Compound; Space group; Case; Method; Remark; Result; lab value
Sc₆IrCo; I4/mmm; -; PET-OMat-S (machine-learned potential); -; "G_H 34.30 GPa; isotropic Young's modulus in the Voigt–Reuss–Hill (VRH) scheme 88.34 GPa; elastic stiffness coefficient c11 116.8 GPa; elastic stiffness coefficient c12 59.23 GPa; elastic stiffness coefficient c13 52.73 GPa; elastic stiffness coefficient c33 78.36 GPa"; -
Sn₂GeSi₅; Amm2; -; rSCAN; -; m_h* (harmonic average over directions) 0.144 m₀; -
Pt₇Cu; Fm-3m; -; DFT (r2SCAN); -; "a 7.812 Å; density ρ 19.91 g cm⁻³; mean nearest-neighbour (NN) spacing 2.762 Å"; a = 7.789 Å (kitagohaite, Ca7Ge type, powder XRD), density = 19.958 g/cm³ (kitagohaite, Ca7Ge type, calculated from X-ray cell)
Cs₂AuBi; Cmcm; biaxial ε_∥ = -1.5%, (100) plane; M11; -; calculated minimum direct band gap 5.153 eV; -
TiVSn₂S₈; P-3m1; -; HSE06+D3(BJ); -; net magnetic moment μ 0.1 μB per atom; -
CaSbO₃; C2/m; -; MACE-MPA-0 (machine-learned potential); -; min. optical phonon freq. at Γ (imag. as negative) -34.96 cm^-1; -
Al₄SnSb₂Se; I-42m; using the Ga₄SnSb₂Se cell parameters; hybrid DFT (HSE06); -; "calculated minimum direct band gap 1.573 eV; m_h* (harmonic average over directions) 0.299 m₀"; -
PbS2; P21/c; -; TPSS; -; calculated VBM–CBM gap 1.1 eV; -
In2Ga5As6Sb; R3m; -; PET-OMat-S (machine-learned potential); -; enthalpy of formation -0.3 eV atom⁻¹; -
TiMnIrRu; P4₂/mmc; -; hybrid DFT (HSE06); doubtful: it includes the strain energy of another functional's geometry; energy per atom referenced to the F-43m atomic arrangement -9.180 meV per atom; -
PtAu₅; P-62m; -; BEEF-vdW; -; N(E) within ~0.2 eV of E_F 0.338 states/eV per atom; -
Hf₃TiRh₄Si₄; P-1; -; PET-OMAD-S (machine-learned potential); -; enthalpy of formation -1.1 eV atom⁻¹; -
IrF₃; R-3c; -; optB88-vdW; doubtful; electron effective mass m* 6.40 m₀; -
Heusler MnCo2Si; Fm-3m; -1.2% biaxial strain in the (001) plane; DFT (LDA); -; average volume per atom 10 Å^3/atom; unstrained MnCo2Si (Fm-3m): volume = 11.09 Å³/atom (diffraction)
Ag2MnSO6; R3; -; DFT-PBEsol; -; net magnetic moment μ 0.3 μB per atom; -
CTe₂; Pbcn; -; HSE06+D3; doubtful; electron effective mass m* 0.74 m₀; -